Computed values

crystal  symmetry  system  experiment  functional  remark  result
β-TeO$_3$  -  +1.6% uniaxial strain along [0001], other dimensions held  unstrained TeO3 (VF3-type rhombohedral (phase I, beta-TeO3), R-3c): band gap = 3.25 eV (powder)  HSE06  -  calculated band gap 2.71 eV
HfNbC$_2$  R$\bar{3}$m  -  -  LDA+SOC  -  electronic density of states near the Fermi level (within about 0.2 eV) 0.326 states/eV per atom; average Fermi velocity 6.156 10⁵ m/s
CsNO$_3$  Pmmn  +2% biaxial strain in the (100) plane  -  r2SCAN+D3(BJ)  without LO-TO splitting  ω$_{max}$(Γ) 1411 cm⁻¹
ZrTa$_3$Si$_2$  Fmm2  -  -  BEEF-vdW  -  heat of formation -0.59 eV/atom
WC-type HfS  -  +2.4% biaxial strain in the (11-20) plane  -  LDA (VWN)  -  electronic density of states near the Fermi level (within about 0.2 eV) 0.059 states/eV per atom
Mo$_3$As$_2$P  P$\bar{6}$2c  -  -  SCAN+rVV10  -  electronic density of states near the Fermi level (within about 0.4 eV) 0.399 states/eV per atom; mixing enthalpy with respect to P$\bar{6}$m2 MoP and P$\bar{6}$m2 MoAs 17.40 meV per atom
BaNiBiO6  P312  on the lattice of BaPtBiO6  -  MACE-MPA-0 (machine-learned potential)  without LO-TO splitting  ω$_{max}$(Γ) 507 cm⁻¹
Ti$_4$Ru  I4/m  -  -  r2SCAN  -  wavenumber of the lowest-lying optical phonon at the Brillouin zone centre (negative if imaginary) 110.7 cm⁻¹
Al$_2$CO  R$\bar{3}$m  at 12 GPa  -  B3PW91  -  calculated direct band gap 2.433 eV
ZrRh$_3$B  Pm$\bar{3}$m  -  -  HSE06  -  heat of formation -0.98 eV/atom
Mg2AuGaSe4  I-42m  at 8 GPa  -  r2SCAN  -  wavenumber of the lowest-lying optical phonon at the Brillouin zone centre (negative if imaginary) -33.98 cm⁻¹
BaAgSeF  P4/nmm  +1% uniaxial strain along [100]  -  r2SCAN  -  wavenumber of the lowest-lying optical phonon at the Brillouin zone centre (negative if imaginary) 47.80 cm⁻¹
WRu$_5$  P$\bar{6}$2m  -  -  OFR2  -  electronic density of states near the Fermi level (within about 0.2 eV) 0.772 states/eV per atom
Ba3SrNb2O9  P-3m1  -4.5% biaxial strain in the (10-10) plane, other dimensions held  -  r2SCAN  without LO-TO splitting  ω$_{max}$(Γ) 905 cm⁻¹
Sc$_2$ZnAl$_3$  Pmm2  -  -  r2SCAN+SOC  -  electronic density of states near the Fermi level (within about 0.2 eV) 0.433 states/eV per atom
NaGaIn$_2$I$_6$  R$\bar{3}$  -  -  PBEsol  -  stiffness matrix element C13 9.36 GPa; stiffness matrix element C33 14.46 GPa; stiffness matrix element C44 3.65 GPa; Poisson's ratio (Voigt–Reuss–Hill average) 0.376; longitudinal acoustic velocity (polycrystalline average) 1.911 km s⁻¹; polycrystalline shear wave velocity 0.853 km s⁻¹
RaInO6I  P312  on the lattice of RaAlO6I  -  HSE06+BSE  -  E$_b$ (lowest direct exciton) 1.200 eV; BSE refractive index at 589 nm 1.856
InTe  Fmm2  -  InTe (I4/mcm): formation enthalpy = -17.2 kcal/mol, or -0.373 eV/atom (298 K)  r2SCAN+D4  doubtful: it includes the strain energy of another functional's geometry  heat of formation -0.46 eV/atom
Ru$_2$HfGe$_2$  I4/mmm  -  -  HSE06  -  heat of formation -0.55 eV/atom
NaMg$_4$PAs$_2$  P4/mmm  -  -  PET-MAD-S 1.6+D3(BJ) (machine-learned potential)  -  V/N 22.8 A^3/atom
Ge$_3$Pb$_2$C$_3$  Fmm2  -  -  MS2  -  V/N 17.6 A^3/atom
ZrRhPtIn  I$\bar{4}$m2  -  -  r2SCAN+SOC  -  electronic density of states near the Fermi level (within about 0.2 eV) 0.281 states/eV per atom; average Fermi velocity 2.812 10⁵ m/s
Ti7GaN2  Fm-3m  -  -  SevenNet-0 (machine-learned potential)  -  heat of formation -0.89 eV/atom
FePt2Sb  I4/mmm  -  -  PBEsol  -  heat of formation -0.07 eV/atom